NiFe (Pm-3m, #221), at a pressure of 7.5 GPa; revPBE; density of states within about 0.2 eV of the Fermi level: 1.527 states/eV per atom; spin polarisation near the Fermi level: -81.55 %; largest spin moment on one atom: 2.780 μB; vs lab value: Fe0.5Ni0.5 (alloy, Fm-3m) at ambient pressure: ordered moment 2.6 μB (for Fe, neutron diffraction and magnetometry)
Ca2Pd3Ge (R-3m, #166); r²SCAN; calculated band gap: 0.00 eV
Hf2ZrNbO8 (P-4m2, #115), +2.4% isotropic strain within the (001) plane; LDA (remark: doubtful: the average over energy may be far from the value at the Fermi level itself, and can even change the other way); density of states within about 0.4 eV of the Fermi level: 0.250 states/eV per atom
Cd2Hg5Se7 (R3m, #160); Stillinger-Weber (force field); bulk modulus: 52 GPa
Ge2Si3 (Imm2, #44); HSE03; calculated smallest direct gap: 0.818 eV
PdCoOS (R3m, #160); GGA-PBE (remark: doubtful); density of states within about 0.2 eV of the Fermi level: 0.365 states/eV per atom
wurtzite ZnTe (P63mc); PET-MAD-S 1.6+D3(BJ) (machine-learned potential); volume: 28.0 Å³/atom; vs lab value: volume 27.59 Å³/atom (diffraction)
cubic PbHfO3 (Pm-3m, #221); GGA-PBE; bulk modulus: 165 GPa; vs lab value: PbHfO3 (orthorhombic perovskite, Pbam): bulk modulus 142 GPa
InP (P4/nmm, #129); PBE+D3(BJ); mean Fermi velocity: 3.851 10⁵ m/s; Drude plasma energy (mean over directions): 2.899 eV; Drude plasma energy (in the basal plane): 3.308 eV; resistivity times mean free path, ρλ (mean over directions): 34.09 10⁻¹⁶ Ω m²; resistivity times mean free path, ρλ (in the basal plane): 29.61 10⁻¹⁶ Ω m²
Li2AlBZrO6 (R3m, #160); PBE0@PBE; calculated band gap: 5.46 eV
Cu8O2SeS (F-43m, #216), -3% equibiaxial strain in (001), other strain components zero; GGA-PBEsol; mean electron effective mass: 0.15 m_e
GeTaCSn (P3m1, #156); LDA; calculated band gap: 0.00 eV
LaScO3 (P6_3/mmc, #194), +3% strain applied along the [0001] axis; HSE; calculated band gap: 4.92 eV; vs lab value: unstrained LaScO3 (Pnma): band gap 6.0 eV (onset of optical conductivity)
Na2CoGeO4 (P-3m1, #164); GGA-PBEsol; formation energy: -1.09 eV/atom
MnSnCl6 (R3, #146), +3% isotropic strain within the (0001) plane; LDA+U; net magnetic moment: 0.62 μB/atom
HfZrO4 (P2_12_12, #18); r²SCAN; hole mass (harmonic mean over directions): 2.572 m_e